double perovskite Ba2CdWO6: calculated and measured properties

Highest zone-center phonon (calculated without LO-TO splitting). Calculations give 804.1 cm⁻¹ with PET-OMat-S (machine-learned potential), 842 cm⁻¹ with r²SCAN, 860.8 cm⁻¹ with HSE06, 839.3 cm⁻¹ with PBEsol, 865.3 cm⁻¹ with LDA+U, 805.3 cm⁻¹ with MACE-MPA-0 (machine-learned potential), 881.8 cm⁻¹ with HSEsol, 800.6 cm⁻¹ with BEEF-vdW and 854.1 cm⁻¹ with PBEsol+D3(BJ). Experiment gives 845 cm⁻¹ (powder, Raman).